First-principles data

LiGaS2 [P3m1]
functional: GW (G0W0@PBE)
calculated band gap: 2.23 eV
expt.: LiGaS2 (orthorhombic Pna21): band gap 4.15 eV (single crystal, optical absorption)